Calculations on CdZnTe2 in P-4m2 (-1.2% biaxial strain in the (110) plane) with DFT (PBE) yield a volume of 32.0 Å³ per atom.

Calculations on ordered Ta0.125Nb0.875N in Fmm2 with DFT (PBEsol) yield a volume of 10.6 Å³ per atom.

With MACE-MPA-0+D3(BJ) (machine-learned potential), we obtain for ordered In0.75Ga0.25P in P-43m a volume of 24.5 Å³ per atom.

With DFT-LDA, we obtain for RuSi2 in Fm-3m a volume of 14.7 Å³ per atom.

Calculations on Sn2OF2 in C2/m ((001) in-plane biaxial strain of +0.5%) with rev-vdW-DF2 yield a volume of 18.8 Å³ per atom. In the lab, unstrained Sn2OF2 (C2/m) shows a volume of 18.87 Å³/atom (diffraction).

Calculations on K4AgCl5 in Immm with DFT (PBE) yield a volume of 30.0 Å³ per atom.

Calculations on ordered Ta0.2Nb0.8N in P-6m2 with DFT (PBEsol) yield a volume of 10.6 Å³ per atom.

Calculations on TiSi3C4 in P3m1 with DFT (PBEsol) yield a volume of 11.0 Å³ per atom.

With DFT (PBEsol), we obtain for MnMoN2 in P-6m2 ((11-20) in-plane biaxial strain of +2%) a volume of 9.3 Å³ per atom.

Calculations on HfMoN2 in P-6m2 (at a pressure of 3 GPa) with DFT (PBE) yield a volume of 11.0 Å³ per atom.

With DFT (PBE), we obtain for Ti5Co4Sb4 in R3m a volume of 16.8 Å³ per atom.

With DFT (PBEsol), we obtain for Ba2TiSbS6 in P-3m1 a volume of 23.9 Å³ per atom.

With PET-OMAD-S (machine-learned potential), we obtain for Al2GaP2As in P3m1 ((10-10) in-plane biaxial strain of -1.5%) a volume of 20.7 Å³ per atom.

With WC, we obtain for NaCuO in P4/mmm a volume of 13.9 Å³ per atom. In the lab, NaCuO (I4/m) shows a volume of 15.31 Å³/atom (diffraction).

Calculations on ZnSiO3 in Cm with DFT (PBEsol) yield a volume of 9.9 Å³ per atom. Measurements on ZnSiO3 (C2/c) find a volume of 11.05 Å³/atom (diffraction).

Calculations on ordered NiGe0.5Si0.5 in Pmn21 ((001) in-plane biaxial strain of +1%) with DFT (PBEsol) yield a volume of 12.6 Å³ per atom.

Calculations on ordered Mg0.25Zn0.75O in Cm (at a pressure of 5 GPa) with DFT (PBEsol) yield a volume of 11.5 Å³ per atom.

With rigid-ion Morse (force field), we obtain for α-lithium aluminum oxide (at a pressure of 6 GPa) a volume of 7.7 Å³ per atom. Measurements on LiAlO2 (P41212) at ambient pressure find a volume of 10.52 Å³/atom (diffraction).

With DFT (PBEsol), we obtain for rutile GeO2 in P42/mnm (at 9 GPa) a volume of 9.1 Å³ per atom. Measurements on GeO2 (P42/mnm) at ambient pressure find a volume of 9.22 Å³/atom (diffraction).

Calculations on Te2MoO9 in Cmmm with DFT (PBEsol) (remark: doubtful) yield a volume of 14.7 Å³ per atom.

Calculations on ordered Ti2Al0.5In0.5N in P-6m2 with DFT-LDA yield a volume of 13.1 Å³ per atom.

With EAM (force field), we obtain for Pt in Fm-3m a volume of 15.1 Å³ per atom. As measured, it has a volume of 15.08 Å³/atom (diffraction).

Calculations on phenacite-type germanium(IV) nitride (uniaxial strain ε = +0.8% along [0001]) with MACE-MPA-0 (machine-learned potential) yield a volume of 12.7 Å³ per atom.

With PET-OMat-S (machine-learned potential), we obtain for ordered In0.5Ga0.5Te in R-3m a volume of 28.8 Å³ per atom.